Calculated properties

Calculations on NiIn2O4 (Fd-3m) with r2SCAN yield a volume per atom of 12.6 Å³/atom.
Calculations on SnGeSi14 (P-4m2) with GFN1-xTB (tight binding) (remark: without LO-TO splitting) yield a maximum zone-center phonon frequency (no LO-TO splitting) of 453 1/cm.
Calculations on KNi2Se2 (I4/mmm) with r2SCAN yield a density of electronic states g(E) within roughly 0.2 eV on either side of the Fermi level of 1.117 states/eV per atom.
With r2SCAN, we obtain for NbRuBa2O6 (P4/mmm) a ρ_calc of 6.998 g/cm3, a mean nearest-neighbour distance of 2.160 Å, a unit cell dimension a of 4.074 Å, a unit-cell parameter c of 8.073 Å and a mean distance d_avg of the 6 nearest atoms from the Ru site of 2.051 Å.
With PBEsol, we obtain for ordered PbS0.5Se0.5 (P-4m2) a volume per atom of 36.9 Å³/atom.
With PBEsol, we obtain for Na3SbS4 (I-43m) (+4.5% [001]/[110] shear strain) (remark: without LO-TO splitting) a maximum zone-center phonon frequency (no LO-TO splitting) of 376 1/cm.
Calculations on CoNiPAs (Pmm2) (at 4 GPa) with r2SCAN yield a calculated bandgap energy of 0.00 eV.
With AM05, we obtain for B1 ZrN (+1.5% strain applied along the [001] axis) a density of electronic states g(E) within roughly 0.2 eV on either side of the Fermi level of 0.332 states/eV per atom, an average vF of 10.15 10⁵ m/s, a total energy per atom referenced to zero strain of 4.201 meV per atom and a stress along the uniaxial loading direction (positive for tension) of 7.444 GPa.
With PBE, we obtain for Hf2InC MAX phase (P63/mmc) (+2.4% uniaxial strain along [1-100], other dimensions held) a mean nearest-neighbour distance of 2.505 Å, a minimum first-shell coordination distance d_min of Hf of 2.282 Å and a maximum distance from Hf to its first-shell neighbors of 2.309 Å.
Calculations on LuCsC2O6 (C2/c) (P = 20 GPa) with SevenNet-0 (machine-learned potential) yield a volume per atom of 11.3 Å³/atom.
With optB86b-vdW, we obtain for Sr2RuSnO6 (I4/m) (+1% uniaxial strain along [001]) a calculated bandgap energy of 0.00 eV.
With LDA, we obtain for AlTa (R-3m) a ΔHf of -0.06 eV atom⁻¹. In the lab, AlTa (phase not stated) shows a formation enthalpy of -19.2 kcal/mol (298 K).
Calculations on NbTaY2O8 (Immm) (P = 10 GPa) with HSE06@PBE yield a calculated bandgap energy of 4.45 eV.
With PET-OMat-S (machine-learned potential), we obtain for SnCoF6 (Fm-3m) a volume per atom of 16.5 Å³/atom. Experimentally, SnCoF6 (R-3) has a volume of 13.65 Å³/atom (diffraction).
With PBEsol, we obtain for spinel MgGa2O4 (Fd-3m) (at 6 GPa) a unit cell dimension a of 8.277 Å, a ρ_calc of 5.335 g/cm3, a mean nearest-neighbour distance of 1.957 Å, a minimum first-shell coordination distance d_min of Mg of 1.945 Å, a maximum distance from Mg to its first-shell neighbors of 1.945 Å and a (V − V0)/V0 of -3.123 %. Experimentally, MgGa2O4 (partly inverse spinel, Fd-3m) at ambient pressure has a = 8.28 Å (inversion parameter 0.33). Experimentally, MgGa2O4 (spinel, Fd-3m) at ambient pressure has a density of 5.298 g/cm³ (X-ray density).
Calculations on SnMg4SiO8 (P3m1) (+1.5% strain applied along the [0001] axis) with MACE-MPA-0 (machine-learned potential) yield a volume per atom of 11.8 Å³/atom.
With PBE, we obtain for rock-salt CsCl a volume per atom of 44.3 Å³/atom. Experimentally, it has a volume of 43.24 Å³/atom (diffraction).
Calculations on ordered Si0.25Ge0.75 (P3m1) with PBEsol yield a ΔHf of 0.03 eV atom⁻¹.
Calculations on Cu2SrB2O6 (I4/mcm) with LAK (remark: not the ground state) yield a magnetization M of 0.18 μB per atom.
Calculations on ordered AlP0.5Sb0.5 (R3m) (+1.6% biaxial strain parallel to (0001)) with HSE06 yield a calculated bandgap energy of 1.03 eV.
Calculations on ordered Sn0.2Si0.8C (P3m1) (P = 3 GPa) with WC yield a calculated bandgap energy of 0.54 eV.
Calculations on Ba2YNbO6 (Fm-3m) (+1.5% biaxial strain in the (110) plane, other dimensions held) with HSE06@PBE yield a calculated smallest direct gap of 4.710 eV. Experiment gives unstrained Ba2YNbO6 (Fm-3m) a band gap of 3.8 eV (powder, diffuse reflectance).
With WC, we obtain for a sheet of AuInS2 (on the lattice of AuInSe2) (remark: doubtful) a density of electronic states g(E) within roughly 0.2 eV on either side of the Fermi level of 0.137 states/eV per atom.
Calculations on ordered In0.5Ga0.5Se (P-6m2) with SevenNet-0+D3(BJ) (machine-learned potential) yield a volume per atom of 27.3 Å³/atom.
Calculations on Ga2AlN3 (P-3m1) with LDA (remark: without LO-TO splitting) yield a maximum zone-center phonon frequency (no LO-TO splitting) of 713 1/cm.
With PBE, we obtain for an isolated sheet of ordered NiSe0.5Te0.5 (remark: doubtful) a vacuum work function of 4.91 eV.
With PBE, we obtain for CoPt3Si4 (Pm) (+4.5% shear strain between [010] and [001]) a density of electronic states g(E) within roughly 0.2 eV on either side of the Fermi level of 0.292 states/eV per atom, a total energy per atom referenced to zero strain of 9.543 meV per atom and a shear stress σs of 4.623 GPa.
Calculations on VO2 (Imma) (non-spin-polarized) with PBEsol yield a volume per atom of 15.0 Å³/atom. As measured, VO2 (P21/c) has a volume of 9.79 Å³/atom (diffraction).
Calculations on VW3S8 (Pmm2) (-1.6% strain applied along the [100] axis) with PBE+D3(BJ) yield a unit cell dimension a of 3.101 Å, a lattice parameter b of 11.94 Å, a unit-cell parameter c of 5.482 Å, a ρ_calc of 7.026 g/cm3, a mean nearest-neighbour distance of 2.375 Å and a minimum first-shell coordination distance d_min of V of 2.332 Å.
Calculations on CuAgS (Cmcm) (-1.2% biaxial strain parallel to (010)) with PBE yield a total energy per atom referenced to zero strain of 1.391 meV per atom and an average in-plane stress (tensile positive) of -0.873 GPa.
With PBEsol, we obtain for WZrHfC (P-6m2) (-1% strain applied along the [0001] axis) a density of electronic states g(E) within roughly 0.2 eV on either side of the Fermi level of 0.875 states/eV per atom, a total energy per atom referenced to zero strain of 1.257 meV per atom and a stress along the uniaxial loading direction (positive for tension) of -2.316 GPa.
With r2SCAN, we obtain for TiSi2GeO8 (P-1) (P = 16 GPa) a volume per atom of 8.4 Å³/atom.